wurtzite InAs | QSGW with the vertex | band gap by QSGW with the vertex: 0.54 eV | least direct gap by QSGW with the vertex: 0.54 eV; vs experiment: InAs (wurtzite, P63mc): band gap = 0.48 eV (nanostructure, 10 K, polarized photocurrent spectroscopy)
Bi2Ti2O7 [Cc, no. 9] | QSGW with the vertex | band gap by QSGW with the vertex: 4.40 eV | least direct gap by QSGW with the vertex: 4.65 eV; vs experiment: Bi2Ti2O7 (Fd-3m): band gap = 2.9 eV (powder), band gap = 3.0 eV
tetragonal HfO2 | QSGW with the vertex | band gap by QSGW with the vertex: 7.29 eV | least direct gap by QSGW with the vertex: 7.37 eV; vs experiment: HfO2 (monoclinic, P21/c): smallest direct gap = 5.61 eV (powder, 300 K, diffuse reflectance); HfO2 (phase not stated): band gap = 5.6 eV
cubic CdTe | QSGW with the vertex | band gap by QSGW with the vertex: 1.83 eV | least direct gap by QSGW with the vertex: 1.83 eV; vs experiment: band gap = 1.45 eV (bulk), band gap = 1.44 eV (cubic, direct)